WC run on MoZn4 (space group No. 229) finished: volume = 19.6 Å³/atom
HSE run on MgYAu2 (space group P4/mmm) finished: volume = 20.6 Å³/atom
AM05 run on AlLaO3 (space group No. 194) finished: volume = 13.4 Å³/atom [observed: AlLaO3 (Pm-3m): volume = 11.08 Å³/atom (diffraction)]
rMS-RPBEl run on CGe4Si5 (space group No. 119), under 12 GPa finished: volume = 17.0 Å³/atom
LDA run on AuMg5 (space group No. 123) finished: volume = 20.2 Å³/atom
HSE run on FeNiPt (space group No. 107), (110) plane strained biaxially by +2.4% (remark: doubtful: it relaxed to a cell whose proportions differ from the given one's by over 8%) finished: volume = 13.4 Å³/atom
optB88-vdW run on Br2PSbSr4 (space group No. 119) finished: volume = 34.2 Å³/atom
PET-OMAD-S (machine-learned potential) run on TaInS2 (space group P-6m2) finished: volume = 20.1 Å³/atom
GGA-PBEsol run on C2GaTi3 MAX phase finished: volume = 12.2 Å³/atom
MACE-MPA-0 (machine-learned potential) run on GaMn6Sn4Zn (space group No. 191) finished: volume = 18.3 Å³/atom
GGA-PBEsol run on AsBiY2 (space group No. 129) finished: volume = 30.6 Å³/atom
vdW-DF3-opt1 run on AgMg2Sc (space group No. 216) finished: volume = 19.5 Å³/atom
PET-MAD-S 1.6 (machine-learned potential) run on ScHfAu4 (space group P4/mmm) finished: volume = 18.4 Å³/atom
r²SCAN run on MnPt4 (space group I4/m) (remark: not the ground state) finished: volume = 15.2 Å³/atom
LDA run on Al2CoFe (space group No. 225), under 15 GPa finished: volume = 10.4 Å³/atom
r2SCAN+D3(BJ)-ATM run on Zr4Te3Se (space group I4mm) finished: volume = 24.3 Å³/atom
vdW-DF2 run on AsBeK (space group No. 187) finished: volume = 23.9 Å³/atom
TM run on rock-salt AlP (space group No. 225) finished: volume = 15.7 Å³/atom
r²SCAN run on ordered Zn0.4Cd0.6Se0.4Te0.6 (space group No. 44), under 2 GPa finished: volume = 28.8 Å³/atom
r²SCAN run on Cd2Cu (space group No. 139) finished: volume = 17.5 Å³/atom
r²SCAN run on RbNaZnS2 (space group C2/c) finished: volume = 25.4 Å³/atom
HSE run on Al2BiSbTe4 (space group P2/m) finished: volume = 27.6 Å³/atom
AM05 run on Zr8Co2NiPd (space group P422) finished: volume = 18.1 Å³/atom
GGA-PBEsol run on BeHg2Te4Zn (space group No. 160), (10-10) plane strained biaxially by +2.4% finished: volume = 30.4 Å³/atom
r²SCAN run on N4Ta2Zn (space group No. 227) finished: volume = 11.9 Å³/atom
PET-OMAD-S (machine-learned potential) run on palmierite-type O8Sr3V2 finished: volume = 13.8 Å³/atom [observed: volume = 14.10 Å³/atom (diffraction)]
HSE run on ordered Sc2P0.5As0.5Bi (space group No. 10) finished: volume = 22.9 Å³/atom
r²SCAN run on Pt2Ge3S2Se3 (space group R3m), at 0.5 GPa finished: volume = 19.5 Å³/atom
GGA-PBEsol run on CsCl-type RuV finished: volume = 13.1 Å³/atom [observed: volume = 13.37 Å³/atom (diffraction)]
r²SCAN run on CaCo2Si2 (space group No. 139), (001) plane strained biaxially by -2.4% finished: volume = 14.4 Å³/atom
PET-OMat-S (machine-learned potential) run on PbS2Se2Zn3 (space group No. 35) finished: volume = 24.7 Å³/atom
rVV10 run on Br6Ca2Pb (space group No. 12) finished: volume = 33.5 Å³/atom